r2SCAN gives SrCu2O4 (space group I41/a) ([110]–[001] shear strain: +2.4%) a computed smallest direct gap of 0.951 eV.
r2SCAN gives La9Co2NiBi3 (space group P-3m1) (uniaxial strain ε = -2.4% along [1-100]) a volume of 30.5 Å³/atom.
SOGGA gives Cu2MoBr6 (space group R-3) (remark: doubtful: it includes the strain energy of another functional's geometry) a formation energy of -0.49 eV/atom.
PBEsol gives MnAu3Cd (space group P21/m) a density of states within about 0.2 eV of the Fermi level of 0.375 states/eV per atom, a spin polarisation near the Fermi level of -23.28 % and a largest spin moment on one atom of 3.980 μB.
PET-OMat-S (machine-learned potential) gives TaWN2 (space group P-6m2) (-3.6% biaxial strain in the (0001) plane) an energy relative to the unstrained cell of 53.11 meV/atom and a mean in-plane stress, positive in tension of -22.98 GPa.
HSE06 gives Be2Si2BiAs3 (space group C2) a formation energy of -0.13 eV/atom.
MS-PBEl gives VWS3Se (space group P3m1) (at 8 GPa) a density of states within about 0.4 eV of the Fermi level of 0.199 states/eV per atom, a spin polarisation near the Fermi level of -45.29 % and a largest spin moment on one atom of 0.877 μB.
Experimentally, unstrained PdCu3 (Pm-3m) has a volume of 12.56 Å³/atom (diffraction). WC predicts that L12 PdCu3 (space group Pm-3m) (-1% uniaxial strain along [111]) has a volume of 12.3 Å³/atom.